Calculated properties

With GGA-PBEsol, we obtain for Fe2Co5Ni [P4/mmm] (+2% uniaxial strain along [001]) a mean lateral strain ε_lat of -0.634 %.

With GGA-PBE, we obtain for GaAlN2 [P3m1] (-1.6% biaxial strain in the (10-10) plane) a lattice parameter c of 15.19 angstrom, a ρ of 4.719 g/cm³, a mean distance to the closest neighbouring atom of 1.909 angstrom, a shortest Al nearest-neighbour distance of 1.890 angstrom, a first-shell Al bond distance (max.) of 1.919 angstrom and an ε_⊥ (normal to the (10-10) plane) of 0.990 %.

Calculations on Ti2CrN3 [Immm] with WC yield a density of states within about 0.2 eV of the Fermi energy of 0.368 states/eV per atom, a spin polarization around the Fermi energy of -20.88 % and a maximum local spin moment of 1.944 Bohr magnetons.

With SevenNet-0 (machine-learned potential), we obtain for LuF3 [P-3m1] (-3.6% uniaxial strain along [0001], other dimensions held) an elastic strain energy of 19.18 meV per atom and a σ (uniaxial, tension positive) of -13.22 GPa.

Calculations on SiGe5 [I-4m2] with DFT-LDA yield an atomic volume of 21.4 A^3/atom.

With r²SCAN, we obtain for Na3YBr6 [Fm-3m] an atomic volume of 34.5 A^3/atom.

With PBE+D3(BJ), we obtain for WPI [P-6m2] (on the lattice of WPBr) a density of states within about 0.2 eV of the Fermi energy of 0.559 states/eV per atom.

With GGA-PBEsol, we obtain for a sheet of CrFeBr6 a lattice parameter a of 6.366 angstrom, a mean distance to the closest neighbouring atom of 2.479 angstrom and a thickness t measured between outermost atomic centres of 2.871 angstrom.

With GGA-PBE, we obtain for 3C-SiC [F-43m] a calculated minimum direct energy gap of 4.548 eV. As measured, it has a smallest direct gap of 6.0 eV (3C, 298 K).

With MACE-MPA-0 (machine-learned potential), we obtain for Mg2AsI [R3m] (-1.5% uniaxial strain along [11-20]) a lowest zone-center optical phonon frequency (negative if imaginary) of 48.83 1/cm.

Calculations on Fe3Pd [Pm-3m] with SevenNet-l3i5 (machine-learned potential) (remark: not the ground state) yield an atomic volume of 13.0 A^3/atom.

With DFT-LDA, we obtain for Ti3Mo3CN5 [P3m1] a density of states within about 0.4 eV of the Fermi energy of 0.495 states/eV per atom.

With GGA-PBEsol, we obtain for Si2N2O [Cmc21] an atomic volume of 12.0 A^3/atom. Measurements on it find a volume of 11.81 Å³/atom (diffraction).

Calculations on Pd2CoAl [P3m1] (at 2.5 GPa) with DFT-LDA yield a density of states within about 0.2 eV of the Fermi energy of 0.967 states/eV per atom, an average Fermi velocity of 2.834 10⁵ m/s, a spin polarization around the Fermi energy of -44.98 % and a maximum local spin moment of 1.074 Bohr magnetons.

With GGA-PBEsol, we obtain for ordered AlP0.25As0.25Sb0.5 [P3m1] a modulus of rigidity (Hill average) of 32.51 GPa, a Hill-averaged Young's modulus of 83.27 GPa, a C11 of 110.4 GPa, a C12 of 42.45 GPa and a C13 of 33.18 GPa.

With DFT-LDA, we obtain for Ti3Nb [Imm2] (-3% biaxial strain in the (100) plane) a density of states within about 0.2 eV of the Fermi energy of 1.282 states/eV per atom and an average Fermi velocity of 2.760 10⁵ m/s.